DFT results

Task: estimate the r²SCAN+rVV10 result for C8H5ClN4 (P-1) (at 3 GPa).
Answer: volume 9.2 A^3/atom

Task: estimate the LDA+U result for LuFeNSe (P4/mmm, No. 123) (remark: not the ground state).
Answer: net spin moment 0.96 μB/atom

Task: estimate the GFN1-xTB (tight binding) result for W$_2$S$_3$ (P2$_1$/m, No. 11) (+1% biaxial strain in the (001) plane).
Answer: D(E) averaged from about 0.2 eV below to about 0.2 eV above E$_F$ 0.242 states/eV per atom, E$_{strained}$ − E$_{unstrained}$ 1.735 meV atom⁻¹ and mean biaxial stress (tension positive) 1.733 GPa

Task: estimate the BEEF-vdW result for rutile VO$_2$.
Answer: volume 10.1 A^3/atom
When it is measured, the volume is 9.77 Å³/atom (diffraction).

Task: estimate the rev-vdW-DF2 result for PbS (Cmcm, No. 63) (at 8 GPa).
Answer: calculated minimum direct energy gap 0.899 eV
In the lab, PbS (rocksalt, Fm-3m) at ambient pressure shows a smallest direct gap of 0.41 eV (300 K, direct).

Q: What does DFT-PBEsol give for Au$_3$AgBi$_2$In$_2$ (Pmm2, No. 25)?
A: The volume is 21.9 A^3/atom.

Task: estimate the DFT-PBEsol result for Mg$_2$SnSiN$_4$ (Aem2, No. 39).
Answer: conduction-band effective mass 0.24 mₑ

Task: estimate the DFT-HSE06 result for MgHg$_4$Zn$_3$Se$_8$ (P3m1, No. 156).
Answer: density 6.440 g/cc, mean NN distance 2.545 Å, a 4.217 Å, c-axis lattice parameter 27.70 Å and mean Se-site bond distance (CN = 4) 2.590 Å